Computed values

With DFT (PBEsol), we obtain for tetragonal Ga2Ir4MgSc (P4/mmm, #123) an energy of formation of -0.62 eV/atom.
Calculations on rhombohedral Ag2Al3 (R-3m, #166) with PET-OMat-S (machine-learned potential) yield an energy of formation of -0.05 eV/atom.
Calculations on tetragonal Al2CrMo3V6 (I4mm, #107) with r2SCAN meta-GGA yield an energy of formation of -0.14 eV/atom.
Calculations on orthorhombic Cr4Ni (Fmmm, #69) with DFT (PBEsol) yield an energy of formation of 0.04 eV/atom.
With r2SCAN+rVV10, we obtain for monoclinic Ge2S6Te (C2/m, #12) an energy of formation of -0.20 eV/atom.
With HSE06 hybrid DFT, we obtain for orthorhombic Br2CsF2Rb (Cmcm, #63) an energy of formation of -1.87 eV/atom.
With DFT-LDA, we obtain for tetragonal Ag2CdI4 (I-42m, #121) (remark: doubtful: it includes the strain energy of another functional's geometry) an energy of formation of -0.57 eV/atom.
Calculations on rhombohedral CaO3Zr (R3c, #161) with WC (remark: doubtful: it includes the strain energy of another functional's geometry) yield an energy of formation of -3.39 eV/atom. In experiments on CaO3Zr (Pnma), the formation enthalpy is -1767 kJ/mol (298 K, Kubaschewski's thermochemical tables).